hybrid DFT (HSE06) gives half-Heusler sodium zinc antimonide an atomic volume of 23.4 A^3/atom. In the lab, NaZnSb (P4/nmm) shows a volume of 24.61 Å³/atom (diffraction).
DFT (r2SCAN) predicts that zircon-type hafnium silicate ((001) biaxial strain, ε = +1.5%) has a min. optical phonon freq. at Γ (imag. as negative) of 154.3 cm^-1, an orientation-averaged phonon thermal conductivity at room temperature of 17.66 W m⁻¹ K⁻¹, a 300 K lattice thermal conductivity (LTC) transverse to the c axis of 16.23 W m⁻¹ K⁻¹, a lattice contribution to the c-axis thermal conductivity at room temperature of 20.51 W m⁻¹ K⁻¹ and an isotropic average of the lattice thermal conductivity tensor at room temperature in the absence of isotopic disorder of 17.77 W m⁻¹ K⁻¹. Experimentally, unstrained HfSiO4 (I41/amd) has a thermal conductivity of 11 W/(m K) (polycrystal, 295 K).
TM gives Al6NbZr (C2/m) (remark: doubtful: it includes the strain energy of another functional's geometry) a formation enthalpy of -0.45 eV per atom.
DFT (r2SCAN) gives Cd7S5Te2 (R3m) (remark: doubtful) a lattice contribution to the c-axis thermal conductivity at room temperature of 2.682 W m⁻¹ K⁻¹.
DFT (r2SCAN) predicts that silver indium telluride (AgInTe2) (I-42m) ((110) biaxial strain, ε = -0.5%) has a calculated direct gap Eg,dir of 1.375 eV. Experimentally, unstrained AgInTe2 (I-42d) has a smallest direct gap of 1.12 eV (300 K, absorption).
PET-MAD-S 1.6 (machine-learned potential) gives SnGe7Pb4 (P3m1) a formation enthalpy of 0.22 eV per atom.
PET-OMAD-S (machine-learned potential) gives V2LiNaS4 (P-3m1) a min. optical phonon freq. at Γ (imag. as negative) of 64.80 cm^-1.
SCAN predicts that Ca4LiP3N6 (Im-3m) has an atomic volume of 14.6 A^3/atom.
rev-vdW-DF2 gives 3R graphite (carbon) ((0001) biaxial strain, ε = -0.8%) an E_strained − E_unstrained of 4.681 meV per atom and a mean biaxial stress (tension positive) of -10.34 GPa.
DFT (PBEsol) gives AlGaHgSeTe3 (P1) a harmonic average of the effective mass of holes over crystal directions of 0.237 m_e, a shear modulus (VRH average) of 17.71 GPa, a polycrystalline Young's modulus (Hill) of 44.70 GPa, a Poisson's ratio νH in the Hill approximation of 0.262 and a longitudinal sound speed in the polycrystalline material of 3.026 km/s.
DFT (r2SCAN) predicts that Al2CaB2O7 (R32) has a calculated bandgap of 5.38 eV.
DFT (PBEsol) gives NiCoMn2Y2Ge4 (C222) a min. optical phonon freq. at Γ (imag. as negative) of 85.48 cm^-1.
MACE-MPA-0 (machine-learned potential) predicts that LaHgHfP3 (P21/m) (remark: without LO-TO splitting) has a highest Γ-point phonon frequency of 315 cm^-1.
DFT (PBEsol) gives Rb2P2SO5 (Imm2) (on the lattice of Cs2P2SO5) (remark: without LO-TO splitting) a highest Γ-point phonon frequency of 1221 cm^-1.
DFT (LDA) predicts that AlAgPdHf (F-43m) (remark: without LO-TO splitting) has a highest Γ-point phonon frequency of 231 cm^-1.
PET-OMat-S (machine-learned potential) gives Al4CdAs4Se (R3m) a shear modulus (VRH average) of 33.71 GPa, a polycrystalline Young's modulus (Hill) of 85.55 GPa, a C11 of 112.0 GPa, a C12 of 38.09 GPa, a C13 of 32.25 GPa and a C33 of 126.8 GPa.
DFT (PBEsol) predicts that NbTa3AsN3 (Cm) has an atomic volume of 12.2 A^3/atom.
rMS-RPBEl predicts that NaKTeBr2Cl4 (C2) (remark: doubtful) has an average electron effective mass of 1.95 m_e.
HSEsol predicts that HgLaKBr6 (P312) (pressure: 1 GPa) has a calculated bandgap of 3.28 eV.
DFT (r2SCAN) gives RbKSb2S4 (C2) (-0.8% biaxial strain in the (001) plane) an E_strained − E_unstrained of 0.427 meV per atom and a mean biaxial stress (tension positive) of -0.279 GPa.
DFT (r2SCAN) gives Al3NAs2 (I-4m2) (+1.5% biaxial strain in the (001) plane) (remark: without LO-TO splitting) a highest Γ-point phonon frequency of 500 cm^-1.
DFT (r2SCAN) gives SnAl2ZnP4 (I-42m) a formation enthalpy of -0.51 eV per atom.
DFT (r2SCAN) gives InSc3Sr2O8 (Cm) an atomic volume of 12.8 A^3/atom.
DFT (LDA) gives PtN2O2 (R-3m) (remark: doubtful: it relaxed to a cell whose proportions differ from the given one's by over 8%) a static k value of 6.2.
hybrid DFT (HSE06) predicts that In2CuAuTe4 (I-42m) has an atomic volume of 31.8 A^3/atom.
hybrid DFT (HSE06) predicts that Cu4CdMgO6 (Pmm2) has a bulk elastic modulus of 94 GPa.
DFT (r2SCAN) predicts that HfZr2Ti3Nb3Pd3 (Cmm2) has an atomic volume of 17.8 A^3/atom.
SCAN+rVV10 predicts that C15 TaV2 (Fd-3m) has a calculated bandgap of 0.00 eV. Measurements on it find a band gap of 0 eV (C-15, a metal, no gap).
SCAN gives RhAgS2 (R-3m) a calculated direct gap Eg,dir of 1.347 eV.
hybrid DFT (HSE06) predicts that Sn2Pb4S2TeSe3 (C2) has an atomic volume of 28.9 A^3/atom.
DFT (PBEsol) predicts that YGe3 (Cmcm) has an atomic volume of 20.0 A^3/atom.
DFT (r2SCAN) gives FeLaGe3 (I4mm) ((001) biaxial strain, ε = -0.75%) an electronic density of states near the Fermi level (within about 0.2 eV) of 0.474 states/eV per atom, an E_strained − E_unstrained of 1.319 meV per atom and a mean biaxial stress (tension positive) of -1.543 GPa.